Calculated properties

Within EAM (force field), Ag5Cu3 in Amm2, #38 is found to have a V/N of 15.5 Å^3/atom.

MnHg3Se4 in P-43m, #215 (ferromagnetic (110) sheets with alternating magnetization) was studied in DFT (r2SCAN), where its V/N equals 28.4 Å^3/atom.

Within DFT (r2SCAN), Pb3Te2Br2 in C2/m, #12 (biaxially strained by -1.5% in the (001) plane) is found to have a V/N of 37.4 Å^3/atom.

Within MACE-MPA-0+D3(BJ) (machine-learned potential), CaBiSe2Br in C2/m, #12 (biaxially strained by +0.75% in the (001) plane) is found to have a V/N of 29.6 Å^3/atom.

Within r2SCAN+rVV10, HgBi2O4 in C2/m, #12 (remark: doubtful: it relaxed to a cell whose proportions differ from the given one's by over 8%) is found to have a V/N of 17.7 Å^3/atom.

When unstrained C5H5ClIN (P21/m) is measured, the volume is 14.63 Å³/atom (295 K, diffraction). C5H5ClIN in P21/m (-2.25% uniaxial strain along [001]) was studied in r2SCAN+D4, where its V/N equals 14.0 Å^3/atom.

Al4SbAs3 in Amm2 was studied in DFT (r2SCAN), where its V/N equals 24.5 Å^3/atom.

Within PET-OMat-S (machine-learned potential), Sc5Al3 in I4/mcm is found to have a V/N of 21.3 Å^3/atom.

Within Stillinger-Weber (force field), Cd3Hg2S3Te2 in I-4m2, #119 is found to have a V/N of 28.2 Å^3/atom.

LaZrAgN in Cmcm, #63 (biaxially strained by +1% in the (100) plane) was studied in DFT (r2SCAN), where its V/N equals 19.9 Å^3/atom.

Within hybrid DFT (HSE06), Cd2STe in R3m, #160 (R3m site ordering, fraction of unlike pairs = 50%) is found to have a V/N of 30.2 Å^3/atom.

Sc3Sn in Pm-3m, #221 was studied in DFT (LDA), where its V/N equals 21.1 Å^3/atom.

Cu2ZrTe3 in P21/m was studied in r2SCAN+D3(BJ), where its V/N equals 25.7 Å^3/atom.

NaIn3 in Pm-3m, #221 was studied in DFT (r2SCAN), where its V/N equals 25.1 Å^3/atom.

When C2F6Hg2O6S2 (P-1) at ambient pressure is measured, the volume is 15.53 Å³/atom (diffraction). C2F6Hg2O6S2 in P-1, #2 (pressurized to 3 GPa) was studied in SevenNet-0+D3(BJ) (machine-learned potential), where its V/N equals 12.6 Å^3/atom.

BaNi2Si in R3m, #160 was studied in HISS, where its V/N equals 20.0 Å^3/atom.

CdZnSe2 in Amm2, #38 was studied in r2SCAN+D3(BJ), where its V/N equals 22.2 Å^3/atom.

Within hybrid DFT (HSE06), CsNa4Cl5 in Immm, #71 is found to have a V/N of 27.5 Å^3/atom.

Within DFT (LDA), KBiSTe in R3m (R3m order with 33% unlike pairs) is found to have a V/N of 30.3 Å^3/atom.

Within DFT (PBEsol), Zn7S2Se2Te3 in C2/m is found to have a V/N of 19.7 Å^3/atom.

Within HISS, BeSnPSb in Cc, #9 is found to have a V/N of 23.2 Å^3/atom.

Within DFT (r2SCAN), RbVS2O8 in C2/m, #12 is found to have a V/N of 14.5 Å^3/atom.

Within MACE-MPA-0 (machine-learned potential), Pt6CuSb in I4/mmm, #139 is found to have a V/N of 15.8 Å^3/atom.

TiRuFeGe in F-43m, #216 was studied in r2SCAN+rVV10, where its V/N equals 12.8 Å^3/atom.

Zr2FeZn3 in P63/mmc was studied in MACE-MPA-0 (machine-learned potential), where its V/N equals 16.0 Å^3/atom.

CaIn2O4 in R-3m, #166 was studied in rev-vdW-DF2, where its V/N equals 15.0 Å^3/atom.

LuScCu2O2Se2 in P4mm, #99 (pressurized to 10 GPa) was studied in SevenNet-l3i5 (machine-learned potential), where its V/N equals 14.2 Å^3/atom.

Within DFT (PBEsol), Os2PO5 in I41/amd (-3% uniaxial strain along [001]) is found to have a V/N of 11.4 Å^3/atom.

Pb3Ge2Sn in I-4m2, #119 (biaxially strained by -1.5% in the (001) plane) was studied in PET-MAD-S 1.6 (machine-learned potential), where its V/N equals 33.5 Å^3/atom.

Within SevenNet-0 (machine-learned potential), Ca2MoO5 in C2 is found to have a V/N of 15.6 Å^3/atom.

Nb3Co2Rh in Cm, #8 was studied in optPBE-vdW, where its V/N equals 14.8 Å^3/atom.

Within DFT (r2SCAN), TaCu in R-3m, #166 is found to have a V/N of 15.4 Å^3/atom.